Simulation summary

Within PBEsol, a neutral zirconium vacancy in tetragonal ZrOS (24-atom host supercell) is found to have a computed width of the largest electronic gap close to E_F of 1.331 eV and a computed gap between the highest occupied and lowest unoccupied levels of 0.000 eV.

Li2ZnOSe [P4/mmm] was studied in PBE+D3(BJ), where its computed width of the largest electronic gap close to E_F equals 0.219 eV and its computed gap between the highest occupied and lowest unoccupied levels equals 0.219 eV.

A zinc-for-gallium substitution in ordered In0.5Ga0.5S [P-3m1] (25% Zn doping, +0.75% biaxial strain in the (0001) plane) was studied in r2SCAN, where its computed width of the largest electronic gap close to E_F equals 0.654 eV and its computed gap between the highest occupied and lowest unoccupied levels equals 0.000 eV.

WMoSe3Te [P3m1] was studied in HSE06@PBE, where its computed width of the largest electronic gap close to E_F equals 1.113 eV and its computed gap between the highest occupied and lowest unoccupied levels equals 1.113 eV.

When AlP (zincblende, F-43m) is measured, the band gap is 2.42 eV (300 K, indirect). Within HSE06@PBE, wurtzite AlP [P63mc] is found to have a computed width of the largest electronic gap close to E_F of 2.802 eV and a computed gap between the highest occupied and lowest unoccupied levels of 2.802 eV.

Within HSE06@PBE, a neutral sulfur vacancy (site 4 of 5) in Zn6S5Se [P3m1] (36-atom host supercell) is found to have a computed width of the largest electronic gap close to E_F of 2.416 eV and a computed gap between the highest occupied and lowest unoccupied levels of 2.416 eV.

Experiment gives undoped BaZrO3 (cubic perovskite, Pm-3m) a band gap of 5.33 eV. Within PBE, a neutral oxygen vacancy in cubic BaZrO3 (40-atom host supercell) is found to have a computed width of the largest electronic gap close to E_F of 2.527 eV and a computed gap between the highest occupied and lowest unoccupied levels of 0.000 eV.

A sheet of Ge2SSe was studied in HSE06@PBE, where its computed width of the largest electronic gap close to E_F equals 1.443 eV and its computed gap between the highest occupied and lowest unoccupied levels equals 1.443 eV.

Cs3TeF [Pm-3m] was studied in HSEsol, where its computed width of the largest electronic gap close to E_F equals 2.750 eV and its computed gap between the highest occupied and lowest unoccupied levels equals 2.750 eV.

Within PBEsol, a cadmium-for-indium substitution (site 1 of 2) in In2AlGaS6 [R3] (1 in every 6 substituted) (remark: doubtful: the moment doesn't fit the electron count, so bands are partly filled on this k-mesh) is found to have a computed width of the largest electronic gap close to E_F of 0.868 eV and a computed gap between the highest occupied and lowest unoccupied levels of 0.000 eV.

A neutral arsenic-on-zinc antisite in NaZnAs [P4/nmm] (+2.25% biaxial strain in the (001) plane, 24-atom supercell) was studied in LDA, where its computed width of the largest electronic gap close to E_F equals 0.348 eV and its computed gap between the highest occupied and lowest unoccupied levels equals 0.000 eV.

Experimentally, undoped NaSbTe2 (alloy, Fm-3m) has a band gap of 0.47 eV. Neutral interstitial tellurium in NaSbTe2 [R-3m] (28-atom host supercell) was studied in LAK, where its computed width of the largest electronic gap close to E_F equals 0.914 eV and its computed gap between the highest occupied and lowest unoccupied levels equals 0.914 eV.

Within PBEsol, neutral copper in an interstitial position in CaSbAsO6 [P312] (27-atom host supercell) is found to have a computed width of the largest electronic gap close to E_F of 0.717 eV and a computed gap between the highest occupied and lowest unoccupied levels of 0.000 eV.

Within PBE+D4, a neutral In-on-Te antisite (next to 3 Ga) in a sheet of InGaTe2 (36-atom cell) is found to have a computed width of the largest electronic gap close to E_F of 0.851 eV and a computed gap between the highest occupied and lowest unoccupied levels of 0.000 eV.

Within LDA, a chlorine-for-selenium substitution (site 1 of 2) in Bi3Te2Se [P3m1] (1 in every 6 substituted) is found to have a computed width of the largest electronic gap close to E_F of 0.284 eV and a computed gap between the highest occupied and lowest unoccupied levels of 0.000 eV.

Within HSE06@PBE, a neutral cadmium-on-zinc antisite in Cd2ZnS3 [Cmc21] (24-atom host supercell) is found to have a computed width of the largest electronic gap close to E_F of 2.228 eV and a computed gap between the highest occupied and lowest unoccupied levels of 2.228 eV.

Within PBE, a neutral Cd vacancy (site 1 of 2) in CdZn2S3 [R3] (24-atom cell) (remark: doubtful: the moment doesn't fit the electron count, so bands are partly filled on this k-mesh) is found to have a computed width of the largest electronic gap close to E_F of 1.529 eV and a computed gap between the highest occupied and lowest unoccupied levels of 0.000 eV.

Measurements on Si3N4 (amorphous) find a band gap of 5.0 eV (approximate value). willemite-II Si3N4 was studied in PBE0, where its computed width of the largest electronic gap close to E_F equals 6.269 eV and its computed gap between the highest occupied and lowest unoccupied levels equals 6.269 eV.

A bismuth-for-tin substitution in SnGe2O6 [C2] (1 in every 4 substituted) was studied in r2SCAN, where its computed width of the largest electronic gap close to E_F equals 1.624 eV and its computed gap between the highest occupied and lowest unoccupied levels equals 0.682 eV.

As measured, undoped YNbO4 (C2/c) has an optical gap of 4.3 eV (luminescence excitation spectrum). A neutral O vacancy (site 1 of 4) in YNbO4 [P21] (24-atom cell) was studied in PBEsol, where its computed width of the largest electronic gap close to E_F equals 2.590 eV and its computed gap between the highest occupied and lowest unoccupied levels equals 0.150 eV.

Within HSEsol, BiSbTe3 [R3m] is found to have a computed width of the largest electronic gap close to E_F of 0.405 eV and a computed gap between the highest occupied and lowest unoccupied levels of 0.405 eV.

Measurements on Si0.5Ge0.5 (alloy, amorphous) find an optical gap of 1.43 eV (film, hydrogenated a-Si,Ge:H, about 50 at.% Ge, magnetron sputtered, Tauc plot). An antimony-for-germanium substitution (next to 1 Ge and 3 Si) in ordered Si0.5Ge0.5 [Cm] (-1% (10-10) biaxial strain ({211} of the parent cubic lattice), 1 out of 27 replaced) was studied in PBE, where its computed width of the largest electronic gap close to E_F equals 0.396 eV and its computed gap between the highest occupied and lowest unoccupied levels equals 0.000 eV.

ordered Ge1.5Si1.5N4 [R3] was studied in PBE+D3(BJ), where its computed width of the largest electronic gap close to E_F equals 2.957 eV and its computed gap between the highest occupied and lowest unoccupied levels equals 2.957 eV.

W2MoS4Se2 [P3m1] was studied in LDA, where its computed width of the largest electronic gap close to E_F equals 0.705 eV and its computed gap between the highest occupied and lowest unoccupied levels equals 0.705 eV.